When AgTlSe (Pnma) is measured, a = 7.476, b = 4.638, c = 8.69 Å (diffraction, on the paper's own axes). When unstrained AgTlSe (TiNiSi type, Pnma) is measured, the density is 8.93 g/cm³ (X-ray diffraction). We ran DFT-HSE06 on AgTlSe (Pnma) (-0.8% biaxial strain in the (010) plane) and found that its lattice constant a is 8.394 Å, its lattice constant b is 4.703 Å, its lattice constant c is 7.563 Å, its density is 8.703 g/cm³, its mean distance to the nearest neighbour is 2.861 Å and its shortest distance from Ag to its first shell of neighbours is 2.675 Å.
We ran DFT-r2SCAN on Sn2GeSTe2 (P3m1, No. 156) (at 4 GPa) and found that its lattice constant a is 4.177 Å, its lattice constant c is 10.37 Å, its density is 6.329 g/cm³, its mean distance to the nearest neighbour is 2.851 Å, its shortest distance from S to its first shell of neighbours is 2.738 Å and its longest distance from S to its first shell of neighbours is 2.901 Å.
When BiSb3STe5 (Pm, No. 6) (uniaxially strained by -1.2% along [001]) is calculated with r²SCAN+D3(BJ), the lattice constant a is 7.356 Å, the lattice constant b is 4.251 Å, the lattice constant c is 10.43 Å, the density is 6.494 g/cm³, the mean distance to the nearest neighbour is 2.920 Å and the shortest distance from Bi to its first shell of neighbours is 2.943 Å.
When Hf2SnGeO8 (Cmmm) is calculated with DFT-r2SCAN, the lattice constant a is 6.647 Å, the lattice constant b is 6.713 Å, the lattice constant c is 6.254 Å, the density is 8.049 g/cm³ and the mean distance to the nearest neighbour is 1.974 Å.
When SbGa3P2As2 (P3m1, No. 156) (at 4 GPa) is calculated with DFT-r2SCAN, the lattice constant a is 3.851 Å, the lattice constant c is 14.17 Å, the density is 4.953 g/cm³, the mean distance to the nearest neighbour is 2.399 Å and the mean distance from the Sb site to its 4 nearest neighbours is 2.744 Å.
When Cd2Zr3O8 (C2/m, No. 12) is calculated with DFT-r2SCAN, the lattice constant a is 10.63 Å, the lattice constant b is 6.446 Å, the lattice constant c is 5.535 Å, the density is 5.642 g/cm³, the mean distance to the nearest neighbour is 2.100 Å and the β of the conventional cell is 103.5 °.
We ran r²SCAN+rVV10 on Sn2PtS5Se (P3m1) and found that its lattice constant a is 3.646 Å, its lattice constant c is 17.22 Å, its density is 5.626 g/cm³ and its mean distance to the nearest neighbour is 2.527 Å.
We ran r²SCAN+D3(BJ) on ordered In0.5Ga0.5S (R3m, No. 160) (uniaxially strained by +1% along [0001]) and found that its lattice constant a is 3.716 Å, its lattice constant c is 48.29 Å, its density is 4.289 g/cm³, its mean distance to the nearest neighbour is 2.428 Å, its shortest distance from Ga to its first shell of neighbours is 2.369 Å and its longest distance from Ga to its first shell of neighbours is 2.442 Å.
When TiNiPd2 (P4/mmm, No. 123) (at 6 GPa) is calculated with DFT-r2SCAN, the lattice constant a is 3.787 Å, the lattice constant c is 3.711 Å, the density is 9.965 g/cm³, the mean distance to the nearest neighbour is 2.651 Å, the shortest distance from Ni to its first shell of neighbours is 2.651 Å and the longest distance from Ni to its first shell of neighbours is 2.678 Å.
We ran DFT-r2SCAN on In5N2P2As (R3m, No. 160) and found that its lattice constant a is 3.933 Å, its lattice constant c is 49.07 Å, its density is 5.600 g/cm³, its mean distance to the nearest neighbour is 2.340 Å, its shortest distance from P to its first shell of neighbours is 2.481 Å and its longest distance from P to its first shell of neighbours is 2.547 Å.
Experiment gives SiSe2 (Ibam) a = 5.76, b = 6.03, c = 9.76 Å (diffraction, on the paper's own axes) and a density of 3.65 g/cm³. When orthorhombic SiSe2 is calculated with r²SCAN+D3(BJ), the lattice constant a is 5.949 Å, the lattice constant c is 5.840 Å, the density is 3.682 g/cm³, the mean distance to the nearest neighbour is 2.281 Å, the shortest distance from Si to its first shell of neighbours is 2.281 Å and the longest distance from Si to its first shell of neighbours is 2.281 Å.
When Sc3GaAlN5 (R3m, No. 160) (uniaxially strained by +1.5% along [0001]) is calculated with DFT-r2SCAN, the lattice constant a is 3.299 Å, the lattice constant c is 41.71 Å, the density is 3.822 g/cm³, the mean distance to the nearest neighbour is 2.009 Å, the shortest distance from N to its first shell of neighbours is 1.900 Å and the longest distance from N to its first shell of neighbours is 2.140 Å.
When InAl2B2N5 (Imm2) (-1.5% uniaxial strain along [001]) is calculated with DFT-HSE06, the lattice constant a is 2.920 Å, the lattice constant b is 14.45 Å, the lattice constant c is 4.301 Å, the density is 4.768 g/cm³, the mean distance to the nearest neighbour is 1.709 Å and the shortest distance from N to its first shell of neighbours is 1.572 Å.
In experiments on ZrSi (Cmcm), a = 3.752, b = 9.9, c = 3.749 Å (powder, Debye-Scherrer X-ray diffraction, on the paper's own axes). In experiments on unstrained ZrSi (B27 orthorhombic, Pnma), the density is 5.56 g/cm³. We ran DFT-r2SCAN on β-ZrSi (Cmcm, No. 63) (+2% biaxial strain parallel to (010)) and found that its lattice constant a is 3.845 Å, its lattice constant b is 9.865 Å, its lattice constant c is 3.834 Å, its density is 5.448 g/cm³, its mean distance to the nearest neighbour is 2.602 Å and its shortest distance from Si to its first shell of neighbours is 2.462 Å.
When PdSe2 (distorted pyrite-type orthorhombic, Pbca) is measured, the density is 6.77 g/cm³. We ran DFT-PBEsol on pyrite-type PdSe2 and found that its lattice constant a is 6.152 Å, its density is 7.542 g/cm³, its mean distance to the nearest neighbour is 2.489 Å and its longest distance from Se to its first shell of neighbours is 2.572 Å.
We ran r²SCAN+rVV10 on ZrMoS2Te2 (P-6m2, No. 187) and found that its lattice constant a is 3.555 Å, its lattice constant c is 13.15 Å, its density is 5.842 g/cm³ and its mean distance to the nearest neighbour is 2.653 Å.
When MgZn2WAs4 (I-42m, No. 121) is calculated with DFT-r2SCAN, the lattice constant a is 5.830 Å, the lattice constant c is 11.19 Å, the density is 5.574 g/cm³ and the mean distance to the nearest neighbour is 2.439 Å.
When AuF2 (Cmce, No. 64) (uniaxially strained by -1% along [001]) is calculated with r²SCAN+D3(BJ), the lattice constant a is 5.974 Å, the lattice constant b is 5.909 Å, the lattice constant c is 5.149 Å, the density is 8.585 g/cm³, the mean distance to the nearest neighbour is 2.088 Å and the shortest distance from F to its first shell of neighbours is 2.088 Å.
We ran DFT-r2SCAN on CsRbMg3SiAs4 (P2) and found that its lattice constant a is 6.122 Å, its lattice constant b is 6.115 Å, its lattice constant c is 8.011 Å, its density is 3.678 g/cm³, its mean distance to the nearest neighbour is 2.757 Å and its β of the conventional cell is 111.3 °.
We ran DFT-r2SCAN on AgCuGa2Te3S (Cm) (+3% biaxial strain in the (001) plane) and found that its lattice constant a is 8.705 Å, its lattice constant b is 8.522 Å, its lattice constant c is 7.228 Å, its density is 5.574 g/cm³, its mean distance to the nearest neighbour is 2.451 Å and its shortest distance from Cu to its first shell of neighbours is 2.278 Å.
We ran DFT-PBEsol on CoPd3 (P4/mmm, No. 123) (-2% biaxial strain parallel to (001)) and found that its lattice constant a is 2.643 Å, its lattice constant c is 7.704 Å, its density is 11.67 g/cm³, its mean distance to the nearest neighbour is 2.598 Å, its shortest distance from Co to its first shell of neighbours is 2.584 Å and its longest distance from Co to its first shell of neighbours is 2.643 Å.
When BaNiPF (P4/nmm, No. 129) is calculated with DFT-r2SCAN, the lattice constant a is 4.066 Å, the lattice constant c is 9.061 Å, the density is 5.454 g/cm³, the mean distance to the nearest neighbour is 2.434 Å, the shortest distance from P to its first shell of neighbours is 2.259 Å and the longest distance from P to its first shell of neighbours is 2.259 Å.
We ran DFT-r2SCAN on ScGaAlN3 (I4mm) (-1.6% uniaxial strain along [001]) and found that its lattice constant a is 3.072 Å, its lattice constant c is 12.45 Å, its density is 5.193 g/cm³, its mean distance to the nearest neighbour is 2.005 Å, its shortest distance from Ga to its first shell of neighbours is 1.979 Å and its mean transverse strain is 0.539 %.
Experimentally, Mg2V2O7 (P-1) has a = 4.93, b = 5.42, c = 10.679 Å (triclinic, powder XRD, on the paper's own axes) and a density of 3.1 g/cm³ (triclinic, observed density). We ran DFT-r2SCAN on β-Mg2V2O7 and found that its lattice constant a is 4.930 Å, its lattice constant b is 5.407 Å, its lattice constant c is 10.59 Å, its density is 3.285 g/cm³, its mean distance to the nearest neighbour is 1.757 Å and its shortest distance from Mg to its first shell of neighbours is 1.985 Å.
When MoTiSiGe3 (C2, No. 5) is calculated with DFT-r2SCAN, the lattice constant a is 4.840 Å, the lattice constant b is 8.612 Å, the lattice constant c is 4.958 Å, the density is 7.174 g/cm³, the mean distance to the nearest neighbour is 2.562 Å and the mean distance from Mo to its 14 nearest neighbours is 2.899 Å.
When Ti2Au3 (C2/m) is calculated with DFT-r2SCAN, the lattice constant a is 9.110 Å, the lattice constant b is 4.028 Å, the lattice constant c is 6.476 Å, the density is 13.49 g/cm³, the mean distance to the nearest neighbour is 2.829 Å and the β of the conventional cell is 134.6 °.
We ran DFT-r2SCAN on Mg2CdZn2Te5 (R3m) and found that its lattice constant a is 4.475 Å, its lattice constant c is 55.26 Å, its density is 4.833 g/cm³ and its mean distance to the nearest neighbour is 2.722 Å.
We ran DFT-r2SCAN on ordered In2.5Ga0.5S4 (I-4, No. 82) and found that its lattice constant a is 9.114 Å, its lattice constant c is 7.887 Å, its density is 4.564 g/cm³, its mean distance to the nearest neighbour is 2.466 Å, its shortest distance from In to its first shell of neighbours is 2.483 Å and its longest distance from In to its first shell of neighbours is 2.944 Å.
When InAl2NAs2 (P3m1, No. 156) (-3% biaxial strain parallel to (0001)) is calculated with DFT-r2SCAN, the lattice constant a is 3.743 Å, the lattice constant c is 9.515 Å, the density is 4.785 g/cm³, the mean distance to the nearest neighbour is 2.183 Å, the shortest distance from As to its first shell of neighbours is 2.364 Å and the longest distance from As to its first shell of neighbours is 2.612 Å.
We ran DFT-r2SCAN on WCoPtNi (P-1, No. 2) and found that its lattice constant a is 3.887 Å, its lattice constant b is 3.526 Å, its lattice constant c is 3.731 Å, its density is 16.12 g/cm³, its mean distance to the nearest neighbour is 2.567 Å and its mean distance from W to its 12 nearest neighbours is 2.628 Å.
When Nb5Hf (C2/m) (-0.5% uniaxial strain along [100]) is calculated with DFT-r2SCAN, the lattice constant a is 10.33 Å, the lattice constant b is 3.353 Å, the lattice constant c is 6.727 Å, the density is 9.540 g/cm³, the mean distance to the nearest neighbour is 2.811 Å and the shortest distance from Hf to its first shell of neighbours is 2.950 Å.
We ran DFT-r2SCAN on Mg3PdZn2 (P4/mmm, No. 123) and found that its lattice constant a is 3.221 Å, its lattice constant c is 9.688 Å, its density is 5.124 g/cm³ and its mean distance to the nearest neighbour is 2.774 Å.